DFT results

Crystal; Symmetry; System; Method; Remark; Calculated energy band gap [eV]; measured
SrPdNiBiSb; P4/nmm; -; PBEsol+DMFT; -; 0.0; -
ZnTiF6; P-31c; -; DD-RSH-CAM; -; 10.4; -
As6S2Te7; C2/m; -; HLE16; -; 0.3; -
Re3S4Se2; #156; -; LAK; -; 0.0; -
ZrSe2; R-3m; -; vdW-DF3-opt2; doubtful: the gap is so narrow that the bands may be crossed or inverted; 0.1; ZrSe2 (P-3m1): band gap 1.12 eV (single crystal, optical absorption)
C8H24In2N2; #14; -; HSE06+D3; -; 5.5; -
MoPd6Au2; C2/m; -; DFT-HSE06; -; 0.0; -
Ni2MnFe; #123; -; DFT-HSE06; -; 0.0; -
SrZrTi2O7; C2; -; r2SCAN-L; -; 4.0; -
Mg3Sn3S2Te4; #99; -; DFT-HSE06; -; 0.0; -
CrWMo2C2N2; #164; -; DFT-HSE06; -; 0.0; -
Ga4Al4TeSe7; #156; under biaxial strain of +0.75% in the (0001) plane; HSE06+D3(BJ); -; 1.5; -
C6HBr2N3O6; #5; -; HSE06+D3(BJ); -; 3.7; -
ordered PbSe0.5S0.5; #115; fixed Hg2SeS cell; DFT-HSE06; -; 0.0; unstrained PbSe0.5S0.5 (alloy, Fm-3m): band gap 0.33 eV (300 K)
Co2HfSi2; #139; under uniaxial strain of +2% in the [110] direction; DFT-HSE06; -; 0.0; -
YZnAl; P63/mmc; on the lattice of YZnSn; HISS; -; 0.0; -
TiPt2Al4; #166; +1.5% (11-20) biaxial strain, out-of-plane dimension fixed; DFT-r2SCAN; -; 0.0; -
RbKSrCr2O8; #160; -; DD-PBE0; -; 6.1; -
SnS2; #227; -; DD-r2SCANH; -; 2.3; SnS2 (hexagonal, P-3m1): band gap 2.3 eV
In4Ga2N3As3; P3m1; +1.5% biaxial strain in the (0001) plane; DFT-HSE06; -; 0.0; -
CsCrTe2; R3m; at 2 GPa; DFT-HSE06; -; 1.1; -
V2MoO6; P-31m; on the lattice of Nb2MoO6; WC; -; 0.0; -
Ag2ZnO4; #88; -; SCAN; -; 1.1; -
C32H34N2O2S2; #2; at 4.5 GPa; PBEsol+D3(BJ); -; 0.7; -